compound  space group  case  theory  average volume per atom [Å3/atom]  experimental value
SrPtAs2  P2/m  -  OFR2  23.1  -
4H-Ge  -  (11-20) biaxial strain, ε = +2.4%  GFN1-xTB (tight binding)  25.2  unstrained Ge (Fd-3m): volume = 22.63 Å³/atom (diffraction)
Hf$_{3}$TiC$_{4}$  No. 123  -  PBEsol  11.7  -
YRh$_{2}$B$_{2}$C  No. 69  -  r2SCAN  12.2  -